First-principles data

Calculations on NbSiAs in P4/nmm ((001) in-plane biaxial strain of -2%) with DFT (r2SCAN) yield a volume of 15.7 Å³/atom. Measurements on unstrained NbSiAs (P4/nmm) find a volume of 16.04 Å³/atom (diffraction). Calculations on α-Mg ((10-10) in-plane biaxial strain of +1.5%) with PBE+rVV10L yield a volume of 23.0 Å³/atom. In experiments on unstrained Mg (P63/mmc), the volume is 23.24 Å³/atom (diffraction). Calculations on rhombohedral BaTiO3 (-1.5% [0001] uniaxial strain) with DFT (r2SCAN) yield a hole mass (harmonic mean over directions) of 1.245 m_e. With PET-OMAD-S (machine-learned potential), we obtain for BAlPSb in P3m1 a bulk modulus of 87 GPa. Calculations on LiBeAs (lithium beryllium arsenide) in P4/nmm with DFT-PBEsol yield a density of 3.515 g/cm³, a mean distance to the nearest neighbour of 2.432 Å, a lattice constant a of 3.728 Å, a lattice constant c of 6.179 Å and a mean distance from the As site to its 4 nearest neighbours of 2.324 Å. As measured, LiBeAs (P4/nmm) has a density of 3.41 g/cm³ (ZrSiS type, single crystal) and a = 3.749, c = 6.219 Å (ZrSiS type, single crystal, X-ray diffraction). Calculations on NaCl-type SrS (at 2 gigapascals) with GW (G₀W₀@PBE) yield a theoretical smallest direct gap of 4.297 eV. In the lab, SrS (NaCl structure, Fm-3m) at ambient pressure shows a smallest direct gap of 4.83 eV (2 K, at X). Calculations on the Ni-Pb compound Ni3Pb in Pm-3m with DFT (LDA) yield a volume of 12.7 Å³/atom. With vdW-DF-cx, we obtain for HfPtSi (hafnium platinum silicide) in F-43m ((111) in-plane biaxial strain of +0.75%) an energy relative to the unstrained cell of 2.038 meV/atom and a mean in-plane stress, positive in tension of 2.318 GPa.